formula, space group, system, theory, result, observed
orthorhombic KNaO, Cmcm, -, r2SCAN+rVV10, magnetization M 0.00 μB/atom, -
orthorhombic CsKTe3, Pmmm, -, PBE, calculated electronic band gap 0.41 eV, -
orthorhombic Pt2SeCl2, Imm2, -, r2SCAN+rVV10, crystal density 8.12 g cm⁻³; energy above the convex hull of competing phases 220 meV atom⁻¹; cohesive energy per atom 3.81 eV per atom; density of states at the Fermi level 0.53 per eV per atom, -
orthorhombic YNiB2, Cmcm, -, r2SCAN, modulus of rigidity 122 GPa; modulus of elasticity in tension 297 GPa, -
tetragonal NaFeO2, P41212, -, PBE, cell volume per atom 14.2 Å^3/atom, NaFeO2 (Pna21): volume = 13.60 Å³/atom (diffraction)
Heusler Co2FeGe, -, -, r2SCAN, crystal density 8.82 g cm⁻³; energy above the convex hull of competing phases -23 meV atom⁻¹; cohesive energy per atom 4.70 eV per atom; density of states at the Fermi level 0.15 per eV per atom, -
monoclinic CsNaCu6S4, Cm, -, r2SCAN, crystal density 5.02 g cm⁻³; cohesive energy per atom 3.62 eV per atom, -
hexagonal RbI, P63/mmc, -, r2SCAN, formation energy from the elements -1.66 eV per atom, RbI (Fm-3m): formation enthalpy = -332 kJ/mol (298 K)
tetragonal PbSnO2, P4mm, -, r2SCAN+rVV10, magnetization M 0.00 μB/atom, -
orthorhombic Ca2MnO4, Cmce, -, r2SCAN+U, magnetization M 0.00 μB/atom, -
tetragonal CrZrF6, I4/mmm, -, r2SCAN+rVV10, cell volume per atom 17.2 Å^3/atom, -
rhombohedral TlInP2Se6, R-3, -, r2SCAN+rVV10, magnetization M 0.00 μB/atom, -
CeWO3N, Cc, -, r2SCAN+rVV10, cell volume per atom 13.8 Å^3/atom, -
trigonal ZnF2, P-3m1, -, r2SCAN+U+rVV10, calculated minimum vertical gap between the valence and conduction bands 4.72 eV, ZnF2 (P42/mnm): band gap = 7.0 eV
orthorhombic TlSr3Fe2O8, Pmm2, -, r2SCAN, magnetization M 0.00 μB/atom, -
monoclinic Hf5N4S4, P2/m, -, HSE06, calculated electronic band gap 1.46 eV, -
K5Na7O6, P1, -, r2SCAN, cell volume per atom 17.6 Å^3/atom, -
Th3Bi4, I-43d, -, HSE06, calculated minimum vertical gap between the valence and conduction bands 0.55 eV, -
Pt8In2As, P4/mmm, -, r2SCAN, bulk modulus B 213 GPa, -
trigonal Gd3Pd3Sb2As, P3m1, -, r2SCAN, highest magnetic moment on any atom 7.05 μB; saturation magnetization 0.00 T; FM stabilisation energy against the most favourable competing order -5 meV per magnetic atom, -
Be2MnO3, Cmc21, -, r2SCAN+U+rVV10, highest magnetic moment on any atom 4.08 μB; saturation magnetization 0.00 T; FM stabilisation energy against the most favourable competing order -59 meV per magnetic atom, -
orthorhombic RaSi2O3S2, Cmc21, -, HSE06, calculated electronic band gap 4.66 eV, -
hexagonal BaRh3Pb2, P6mm, spin polarisation off, r2SCAN, cell volume per atom 22.3 Å^3/atom, -
LiBaP, P63/mmc, -, LAK, magnetization M 0.00 μB/atom, -
monoclinic Li2Mn3O5, C2/m, -, r2SCAN, calculated electronic band gap 0.00 eV, -
rhombohedral CaPbFe2O6, R32, -, r2SCAN+rVV10, calculated minimum vertical gap between the valence and conduction bands 0.51 eV, -
hexagonal WB4, P63/mmc, -, PBE, cell volume per atom 8.3 Å^3/atom, -
cubic Sr2CoTaO6, Fm-3m, -, r2SCAN+U, crystal density 7.23 g cm⁻³; energy above the convex hull of competing phases -33 meV atom⁻¹, -
trigonal Zn3B5N7, P321, -, "a learned potential, on a structure that the potential relaxed and DFT didn't", "V_MLIP (MLIP-relaxed geometry, not DFT-relaxed) 12.22 Å^3/atom; MLFF formation energy E_form of the MLFF-optimised structure without DFT re-optimisation -0.346 eV per atom; machine-learned force field energy above the hull of competing phases (MLFF-optimised geometry, not optimised by DFT) 550 meV atom⁻¹", -
rhombohedral CaScSbTe, R3m, -, PBE, magnetization M 0.00 μB/atom, -
TmBi2O4I, P4/mmm, -, PBE, cell volume per atom 18.7 Å^3/atom, volume = 18.01 Å³/atom (diffraction)
orthorhombic ZrMnAl, Imma, -, r2SCAN, magnetization M 0.80 μB/atom, -